First-principles data

| Compound | Space group | experiment | Theory | Volume [Å³/atom] |
|---|---|---|---|---|
| Ba3SrNb2O9 | P-3m1, No. 164 | Ba3SrNb2O9 (P63/mmc): volume = 16.33 Å³/atom (diffraction) | SevenNet-0+D3(BJ) (machine-learned potential) | 16 |
| CaNi2InZn2 | P-3m1, No. 164 | - | MACE-MPA-0 (machine-learned potential) | 18 |